With G0W0 with spin-orbit coupling, we obtain for TlSrF3 [P4/nmm] a calculated band gap of 5.94 eV.
With r²SCAN, we obtain for BaSmCuS<sub>3</sub> [Cmcm] (remark: 4f moments left out) a magnetic moment of 0.00 μB per atom.
When Li2SO4 (β, P21/c) is measured, the formation enthalpy is -343.33 kcal/mol. With r²SCAN, we obtain for Li<sub>2</sub>SO<sub>4</sub> (dilithium sulfate) [Cmcm] a formation energy of -2.01 eV per atom.
With PET-OMat, harmonic (on a structure that the potential relaxed and DFT didn't), we obtain for Li<sub>7</sub>U<sub>2</sub>N<sub>6</sub> [Cmmm] a lowest optical phonon at Γ (negative if imaginary) by a learned potential of 92 cm⁻¹, a highest phonon at Γ without the LO shift by a learned potential of 685 cm⁻¹, a lowest phonon among the waves that double the cell (negative if imaginary) by a learned potential of 20 cm⁻¹, a most imaginary phonon (negative, or 0 if there is none) by a learned potential of 0 cm⁻¹, a top of the phonon spectrum by a learned potential of 761 cm⁻¹ and a mean phonon frequency by a learned potential of 332 cm⁻¹.
With r2SCAN+rVV10, we obtain for K<sub>2</sub>MoBr<sub>4</sub>F<sub>2</sub> [I4/mmm] a density of 3.75 g/cm³, an energy above competing phases of 66 meV/atom and a cohesive energy of 3.52 eV/atom.
With r²SCAN, we obtain for ZrH (zirconium monohydride) [Pm-3] (spin-unpolarized) a formation energy of -0.42 eV per atom.
With r²SCAN, we obtain for PbBi<sub>3</sub>O<sub>8</sub> [C2] a largest atomic moment of 0.12 μB, a magnetisation of 0.07 T and a lead of parallel spins over the best other order of 7 meV per magnetic atom.
Calculations on LaWO<sub>4</sub>Br [P-1] (start: HSE06) with derived from G0W0@HSE06 yield a widening of HSE06's gap by G0W0 of 1.55 eV.
Calculations on KIF<sub>4</sub> (potassium tetrafluoroiodate(III)) [P4/mbm] with PBE0 yield a calculated band gap of 5.30 eV.
With HSE, we obtain for BaTaCN [P4/nmm] a magnetic moment of 0.00 μB per atom.
Calculations on K<sub>2</sub>NaP [P6<sub>3</sub>/mmc] with LAK yield a density of 1.85 g/cm³ and an energy above competing phases of -25 meV/atom.
Calculations on CsCl-type ScPt with GGA-PBE yield a magnetic moment of 0.00 μB per atom.
Calculations on Ni<sub>2</sub>PdSe<sub>3</sub> [P6<sub>3</sub>/mcm] with r²SCAN yield a density of 7.57 g/cm³, an energy above competing phases of 65 meV/atom, a cohesive energy of 3.79 eV/atom and a states at Fermi level of 0.41 per eV per atom.
With r²SCAN, we obtain for LaC9 [P-3m1] a volume of 10.6 Å³ per atom.
With r²SCAN, we obtain for BaClF [Pnma] an electronic permittivity by r2SCAN of 2.90.
Calculations on Cs<sub>2</sub>BeMn<sub>2</sub>Te<sub>4</sub> [P4<sub>2</sub>/nnm] with r2SCAN+rVV10 yield a volume of 33.9 Å³ per atom.
When CuBr (F-43m) is measured, the volume is 23.09 Å³/atom (diffraction). With HSEsol, we obtain for gamma-copper monobromide [F-43m] a volume of 22.3 Å³ per atom.
Calculations on BeSO<sub>4</sub> (anhydrous beryllium sulfate) [Cc] with G0W0@r2SCAN yield a least direct gap by G0W0 from r2SCAN of 10.87 eV and an excess of the least direct gap over the band gap by G0W0 from r2SCAN of 0.06 eV.
Calculations on LiMn<sub>3</sub>CrO<sub>8</sub> [R3m] (transition: Curie) with r²SCAN yield an energy of disordered spins above the order of -1 meV per spin, a share of their size that disordered spins keep of 98 % and a change of pressure as the spins disorder of -0.7 GPa.
Calculations on Lu<sub>2</sub>Sn<sub>2</sub>O<sub>7</sub> (lutetium stannate) [Fd-3m] with HSE yield a calculated least direct gap of 4.46 eV, a calculated band gap with spin-orbit coupling of 4.44 eV, a density of 8.50 g/cm³ and an energy above competing phases of -21 meV/atom.
With r²SCAN, we obtain for KNaLi<sub>2</sub>O<sub>2</sub> [P4/nmm] a density of 2.59 g/cm³, an energy above competing phases of 20 meV/atom and a cohesive energy of 3.40 eV/atom.
Calculations on Mn2RhTiO6 [P1] with r2SCAN+U yield a formation energy of -2.12 eV per atom.
In the lab, GaPO4 (trigonal, P3121) shows a formation enthalpy of -1413 kJ/mol. With GGA-PBE, we obtain for GaPO<sub>4</sub> (gallium(III) phosphate) [P2<sub>1</sub>/c] a formation energy of -1.74 eV per atom.
With r²SCAN, we obtain for BaMnCuP<sub>2</sub> [Cmme] a magnetic moment of 0.00 μB per atom.
With r²SCAN, we obtain for Tl2Ra2O5 [Ima2] a volume of 19.0 Å³ per atom.
Calculations on Cr<sub>8</sub>As<sub>3</sub>P [P4mm] with r²SCAN yield a formation energy of -0.23 eV per atom.
With r2SCAN+U, we obtain for Y<sub>3</sub>Co<sub>3</sub>Fe<sub>2</sub>O<sub>12</sub> [Ia-3d] a magnetic moment of 0.10 μB per atom.
With r2SCAN+rVV10, we obtain for CaOs<sub>2</sub>As<sub>2</sub> [I4/mmm] a formation energy of -0.36 eV per atom.
With r²SCAN, we obtain for FeCo<sub>3</sub>P<sub>2</sub> [Pmn2<sub>1</sub>] a density of 7.62 g/cm³, an energy above competing phases of 11 meV/atom, a cohesive energy of 4.70 eV/atom and a states at Fermi level of 0.09 per eV per atom.
With r2SCAN+rVV10, we obtain for K<sub>2</sub>Cr(BO<sub>3</sub>)<sub>2</sub> [R-3m] (remark: the magnetic order is undecided) a magnetic moment of 0.18 μB per atom.
Calculations on kalsilite (KAlSiO<sub>4</sub>) [P6<sub>3</sub>] with r²SCAN yield a shear modulus of 32 GPa and a Young's modulus of 83 GPa.
Experimentally, Cs2LiYCl6 (Fm-3m) has a band gap of 7.5 eV (estimate from optical spectroscopy). With PBE0, we obtain for elpasolite Cs2LiYCl6 [Fm-3m] a calculated band gap of 7.15 eV.